DFT results

## TaTe2, sheet
GGA-PBEsol results
work function: 4.96 eV

## NaAlS2 [I41/amd]
GGA-PBEsol results
energy of formation: -1.08 eV per atom

## Ba2HfZrO6 [P4/mmm]
HSE06@PBE results
calculated smallest direct gap: 5.384 eV

## ScGeGaTe4 [F222], using the ScGeSbTe4 cell parameters
BLYP results
density of states within about 0.2 eV of the Fermi level: 0.623 states/eV per atom

## Sr2ZrTiO6 [Amm2]
GGA-PBE results
calculated band gap: 2.36 eV

## In6P5As [C222], (001) plane strained biaxially by +3%, remaining dimensions unchanged
GFN1-xTB (tight binding) results
energy relative to the unstrained cell: 19.46 meV/atom
mean in-plane stress, positive in tension: 3.637 GPa

## PtCo3CuAl3 [P4mm]
PET-OMat-S (machine-learned potential) results
remark: without LO-TO splitting
top optical phonon: 382 cm⁻¹

## BiRuO3 [R3c]
GGA-PBE results
remark: doubtful: it includes the strain energy of another functional's geometry
energy of formation: -0.93 eV per atom

## CsNaF2 [R-3m], (0001) in-plane biaxial strain of +1.5%
HSE06@PBE results
calculated band gap: 7.42 eV

## wurtzite cadmium(II) telluride [P63mc]
optB88-vdW results
volume: 36.6 Å³ per atom
measured: CdTe (F-43m): volume 34.01 Å³/atom (diffraction)

## Ni3Sb [Pm-3m]
r²SCAN results
volume: 12.6 Å³ per atom
measured: Ni3Sb (Pmmn): volume 13.02 Å³/atom (diffraction)

## TaVC2 [R-3m]
LDA results
density of states within about 0.2 eV of the Fermi level: 0.392 states/eV per atom
mean Fermi velocity: 5.079 10⁵ m/s

## CuBiNCl [R3m]
rev-vdW-DF2 results
energy of formation: 0.13 eV per atom

## TaNbSe2Te2 [P-6m2]
LDA results
remark: doubtful: it includes the strain energy of another functional's geometry
energy of formation: -0.58 eV per atom

## AgF (argentous fluoride) [Pm-3m], (001) in-plane biaxial strain of -2%
LDA results
remark: without LO-TO splitting
top optical phonon: 209 cm⁻¹
measured: unstrained AgF (Fm-3m): zone-centre TO phonon 176 cm⁻¹ (low temperature)

## cubic hafnium(IV) oxide
GGA-PBE results
calculated smallest direct gap: 3.852 eV
measured: HfO2 (phase not stated): smallest direct gap 5.9 eV